First-principles data

compound	symmetry	theory	result	observed
IrGa	Pnma, no. 62	PBEsol	mean atomic volume 14.7 Å^3/atom	IrGa (Pm-3m): volume = 13.55 Å³/atom (diffraction)
tetragonal GeLi<sub>2</sub>S<sub>4</sub>Zn	I-42m, No. 121	r²SCANh	calculated energy gap 3.34 eV	GeLi2S4Zn (α, orthorhombic): band gap = 4.07 eV